As measured, CsSnBrI2 (alloy, Pm-3m) has a band gap of 1.37 eV (film, optical absorption onset). According to GW (G0W0@LDA), CsSnBrI2 perovskite (No. 123) has a calculated smallest direct gap of 0.949 eV.
At the DFT-LDA level, WVS2Se2 (No. 156) (-1.2% biaxial strain in the (0001) plane) shows a calculated E_gap of 0.00 eV.